First-principles data

* NiCu3Al4 (Pmmm), under uniaxial strain of +3.6% in the [100] direction: PBEsol (remark: doubtful) total energy per atom referenced to zero strain 2.839 meV per atom
* BaCoV3O8 (R-3m): PBE+U enthalpy of formation -2.4 eV/atom
* SnGeO2, 2D slab: PBE0@PBE calculated direct gap Eg,dir 3.673 eV
* YNiAl4 (Cmcm): PBE mean atomic volume 17 Å³/atom
* indium oxybromide (Pmmn): PBE+D2 calculated electronic band gap 2.1 eV
* CoNiSe2 (P-3m1), biaxial ε∥ = +2%, (0001) plane: PBE mean atomic volume 16 Å³/atom
* Cu3Se2Te (P3m1), biaxial ε∥ = +1%, (0001) plane: PBEsol (remark: doubtful) mean biaxial stress (tension positive) 1.376 GPa
* In4Ga3Sb6As (R3m): PBEsol density ρ 5.618 g/cc, average nearest-neighbour interatomic distance 2.678 Å, lattice parameter a 4.448 Å, lattice parameter c 76.28 Å, average distance from the Sb site to its 4 nearest neighbors 2.741 Å
* zinc-blende gallium nitride (F-43m), under uniaxial strain of +2.25% in the [001] direction: Tersoff (force field) mean atomic volume 11 Å³/atom [measured: unstrained GaN (P63mc): volume 11.52 Å³/atom (diffraction)]
* 2H-tungsten diselenide (P63/mmc), +1% biaxial (0001) strain at constant perpendicular cell length: r2SCAN calculated direct gap Eg,dir 1.565 eV [measured: WSe2 (P63/mmc): smallest direct gap 1.69 eV (as the energy of the A exciton, extrapolated to 0 K, by reflectance contrast spectroscopy, on a flake 20 nm thick)]
* ZnTiWO6 (Cm), uniaxial ε_[100] = +2%, ε⊥ = 0: LDA (remark: doubtful) average electron effective mass 1.56 m_0
* TiVO4 (Cmmm), uniaxial ε_[010] = -3%, ε⊥ = 0: MACE-MPA-0 (machine-learned potential) total energy per atom referenced to zero strain 11.61 meV per atom, uniaxial stress σ (positive in tension) -12.23 GPa
* Gd4Fe3B6 (R-3m): PBE+U enthalpy of formation -0.3 eV/atom
* Sc3Zn (Pm-3m): PET-OMat-S (machine-learned potential) (remark: without LO-TO splitting) highest phonon wavenumber at q = 0 (without LO–TO splitting) 246 cm⁻¹
* Zr5Te2Se2 (C2/m), +1% biaxial strain in the (100) plane: LDA first-shell Se bond distance (max.) 2.825 Å, strain along the (100) plane normal -0.864 %
* B1 indium nitride: BLYP (remark: doubtful) average DOS within approximately ±0.2 eV of the Fermi level 0.051 states/eV per atom